Formula & Symmetry & System & Functional & Remark & Cell volume per atom [A^3/atom] & expt. \\
\hline
H$_{2}$TeO$_{4}$ & No. 14 & - & r2SCAN+rVV10 & - & 9.4 & - \\
IrBa$_{3}$ & No. 65 & - & r2SCAN+rVV10 & - & 48.7 & - \\
RhNiSr$_{6}$ & No. 12 & - & r2SCAN+rVV10 & - & 40.6 & - \\
Hf$_{x}$Co$_{1-x}$S$_{2}$ (x = 0.952) & No. 164 & chemically disordered alloy & r2SCAN+rVV10 & - & 21.9 & - \\
Sr$_{6}$GeO$_{8}$ & No. 225 & - & r²SCAN & - & 16.8 & - \\
Ge$_{0.722}$Si$_{2.278}$N$_{4}$ & No. 176 & chemically disordered alloy & r²SCAN & - & 10.8 & - \\
Lu$_{x}$Bi$_{1-x}$VO$_{4}$ (x = 0.5) & No. 141 & chemically disordered alloy & r²SCAN & - & 13.5 & - \\
VInTe$_{2}$O$_{8}$ & No. 14 & - & r2SCAN+rVV10 & - & 13.9 & volume = 14.09 Å³/atom (200 K, diffraction) \\
YDy$_{2}$K$_{3}$Te$_{6}$ & No. 12 & - & r2SCAN+rVV10 & - & 34.8 & - \\
AgGa0.733Al0.267O2 & R-3m & random alloy & r²SCAN & - & 11.7 & - \\
RhIn$_{1-x}$Ga$_{x}$ (x = 0.5) & No. 221 & chemically disordered alloy & r²SCAN & The cell didn't keep the structure that is given, since it was strained by 4%, so its values are those of a distorted form & 15.1 & - \\
PdLaSr & No. 63 & - & r2SCAN+rVV10 & - & 34.5 & - \\
LaV$_{x}$Co$_{1-x}$O$_{3}$ (x = 0.5) & No. 62 & chemically disordered alloy & r2SCAN+U & - & 12.2 & - \\
Sc$_{x}$In$_{1-x}$NbO$_{4}$ (x = 0.5) & No. 13 & chemically disordered alloy & r²SCAN & - & 11.9 & - \\
Sn$_{x}$Si$_{1-x}$Se$_{2}$ (x = 0.636) & No. 164 & chemically disordered alloy & r2SCAN+rVV10 & - & 24.8 & - \\
ordered Hf$_{0.5}$Zr$_{0.5}$Bi$_{2}$ & No. 10 & - & r2SCAN+rVV10 & - & 28.6 & - \\
Cu$_{2}$SiSe$_{1.125}$S$_{1.875}$ & No. 9 & chemically disordered alloy & r²SCAN & - & 18.6 & - \\
LaSc$_{x}$Pd$_{1-x}$O$_{3}$ (x = 0.75) & No. 62 & chemically disordered alloy & r²SCAN & - & 13.3 & - \\
Cu$_{2}$CdSi$_{0.25}$Ge$_{0.75}$S$_{4}$ & No. 31 & chemically disordered alloy & r²SCAN & - & 19.6 & - \\
TcAg$_{2}$NaF$_{8}$ & No. 10 & - & r2SCAN+rVV10 & - & 14.2 & - \\
Bi$_{2}$S$_{2.688}$Se$_{0.312}$ & No. 62 & chemically disordered alloy & r2SCAN+rVV10 & - & 25.4 & - \\
YMgAl$_{1-x}$In$_{x}$ (x = 0.762) & No. 189 & chemically disordered alloy & r²SCAN & - & 25.0 & - \\
AlY$_{2}$Si$_{2}$ & No. 71 & - & r²SCAN & - & 20.4 & volume = 20.17 Å³/atom (diffraction) \\
2H-WS$_{2}$ & No. 194 & - & r2SCAN+rVV10 & - & 18.1 & volume = 17.68 Å³/atom (diffraction) \\